| Crystal | Symmetry | System | expt. | Theory | Remark | Result |
|---|---|---|---|---|---|---|
| BeBaF4 | Pnma | - | - | r2SCAN meta-GGA | - | electronic permittivity 2.21; lowest optical vibration at Γ 20 cm⁻¹; highest vibration at Γ, with the longitudinal shift 950 cm⁻¹ |
| BiBa2Sb2 | Immm | - | - | r2SCAN+rVV10, for the best-conducting or the mean polarisation | above a zero of ε1 at 1.07 eV that is too damped to count | energy of the lowest plasmon for the best-conducting or the mean polarisation 10.49 eV |
| Ga2ZnTe4 | I-42m | - | - | r2SCAN meta-GGA | - | magnetic moment 0.00 μB per atom |
| SrBa2SbN | Cmcm | - | - | r2SCAN+rVV10 | - | difference 1/ε∞ − 1/ε0 behind the cooling 0.0786 |
| TiSi2 | I4/mmm | - | TiSi2 (Fddd): volume 14.14 Å³/atom (diffraction) | r2SCAN meta-GGA | - | volume 14.1 Å³ per atom |
| PdMg3Sr | P4/mbm | - | - | r2SCAN meta-GGA | - | magnetic moment 0.00 μB per atom |
| LiTiIn2 | Cmmm | - | - | r2SCAN meta-GGA | - | formation energy -0.31 eV per atom |
| Mg2Sb | F-43m | - | - | r2SCAN meta-GGA | - | least plasma energy over polarisations 5.98 eV; share of sunlight that a flat surface absorbs 43 %; plasmonic quality −ε1/ε2 at 250 nm 1.14; reflectance at 250 nm 62 %; transmittance of daylight through a film 10 nm thick 19 % |
| Nb3Pb2CsO10 | P4/mmm | - | - | r2SCAN meta-GGA | or more | electron mass in the heaviest direction 50 mₑ; hole mass in the heaviest direction 50 mₑ |
| AlScO3 perovskite | - | temperature: 300, grain: 20 | - | r2SCAN meta-GGA | - | lattice thermal conductivity in its best direction at 300 K by the Boltzmann equation in r2SCAN 13.16 W/(m K); mean lattice thermal conductivity with one isotope of each element at 300 K by the Boltzmann equation in r2SCAN 12.13 W/(m K); share of the heat-carrying phonons' scattering that is by four-phonon collisions at 300 K by the Boltzmann equation in r2SCAN 7 %; free path beyond which half of the heat is carried at 300 K by the Boltzmann equation in r2SCAN 43.4 nm |
| 2H-NbLiS2 | P63/mmc | temperature: 300, bands: hse06, carriers: holes, doping: 19 | - | AMSET (r2SCAN's bands fitted to HSE06's, with spin-orbit coupling) | - | Seebeck coefficient with 10¹⁹ holes per cm³ at 300 K by AMSET 216 μV/K |
| CdP2 | Pna21 | - | - | HSE06 hybrid DFT | - | magnetic moment 0.00 μB per atom |
| BiIn3Li | Cm | - | - | r2SCAN+rVV10 | - | share of sunlight that a flat surface absorbs 26 %; plasmonic quality −ε1/ε2 at 532 nm 0.83; reflectance at 532 nm 73 %; transmittance of daylight through a film 10 nm thick 15 %; contrast of the reflectance between polarisations at 532 nm 5 points; ratio of the second-greatest to the greatest of the three principal plasma energies 0.97 |
| CaCl2O4 | Ccce | - | - | r2SCAN meta-GGA | - | magnetic moment 0.00 μB per atom |
| CeNCl | P4/nmm | - | - | r2SCAN+rVV10 | - | formation energy -2.22 eV per atom |
| Zn3Rh2Y | P6/mmm | - | - | r2SCAN meta-GGA | - | magnetic moment 0.00 μB per atom |
| PbNaP | P63mc | - | - | r2SCAN+rVV10 | - | static dielectric constant 14.8 |
| Zn11La | I41/amd | - | density 7.27 g/cm³ (BaCd11 type, X-ray density, X-ray powder diffraction) | r2SCAN meta-GGA | - | density 7.54 g/cm³; energy above competing phases -2 meV/atom; cohesive energy 1.94 eV/atom; states at Fermi level 0.25 per eV per atom |
| SnInLiTe4 | I-4 | - | - | r2SCAN with spin-orbit coupling | - | valley splitting of the valence edge in r2SCAN 0.000 meV |
| K4B3N3 | P321 | - | - | r2SCAN meta-GGA | - | density 1.14 g/cm³; energy above competing phases 46 meV/atom; cohesive energy 4.42 eV/atom; states at Fermi level 0.27 per eV per atom |
| CsAsF4 | P21 | - | - | HSE06 hybrid DFT | - | calculated band gap 6.22 eV |
| VAlSr2O6 | Fm-3m | - | - | HSE06 hybrid DFT | - | calculated least direct gap 2.68 eV |
| rock-salt SnSb | - | - | - | r2SCAN meta-GGA | - | width of the clear window above the lowest plasmon 0.00 eV; width of the hyperbolic range of photon energy 0.00 eV; chroma C* 1; lightness L* 93; redness a* 0.00; yellowness b* -1 |
| Al2IrTc | Fm-3m | - | - | r2SCAN meta-GGA | - | density 10.51 g/cm³; energy above competing phases 81 meV/atom; cohesive energy 5.84 eV/atom; states at Fermi level 0.80 per eV per atom |
| AuNiSr4 | Pmc21 | - | - | r2SCAN meta-GGA | - | share of sunlight that a flat surface absorbs 40 %; plasmonic quality −ε1/ε2 at 633 nm 0.71; reflectance at 633 nm 65 %; transmittance of daylight through a film 10 nm thick 42 %; contrast of the reflectance between polarisations at 633 nm 7 points; ratio of the second-greatest to the greatest of the three principal plasma energies 0.93 |
| Ge2P2S6 | P21/c | start: r²SCAN | - | GW (G₀W₀@r2SCAN) | - | calculated band gap 3.23 eV |
| TlSbO3 | R-3 | - | - | a calculation of effective masses (r2SCAN on HSE06's structure, without spin-orbit coupling) | - | mean hole mass in r2SCAN 1.04 mₑ; density-of-states mass of the electrons 0.50 mₑ; electron mass in the lightest direction 0.47 mₑ; electron mass in the heaviest direction 0.64 mₑ; electrons' distance to the next band at their edge 2.70 eV; density-of-states mass of the holes 1.64 mₑ |
| Nb2BaO4 | Pbcm | - | - | r2SCAN meta-GGA | - | density 6.42 g/cm³; energy above competing phases 44 meV/atom; cohesive energy 6.60 eV/atom |
| InCaBr3 | Cmcm | - | - | r2SCAN+rVV10 with independent particles and HSE06's gap, at 589 nm | - | birefringence at 589 nm, if that lies below the direct gap 0.018; refractive index at 589 nm, if that lies below the direct gap 2.11 |
| K2TeF6 | P-3 | - | - | r2SCAN meta-GGA | - | highest vibration at Γ, without the longitudinal shift 513 cm⁻¹ |
| NiHf2Si | Amm2 | - | - | r2SCAN meta-GGA | - | calculated band gap 0.00 eV |
| chalcopyrite AgAlSe2 | I-42d | - | density 5.07 g/cm³ (chalcopyrite, X-ray) | r2SCAN+rVV10 | - | density 5.01 g/cm³; energy above competing phases -39 meV/atom; cohesive energy 3.79 eV/atom |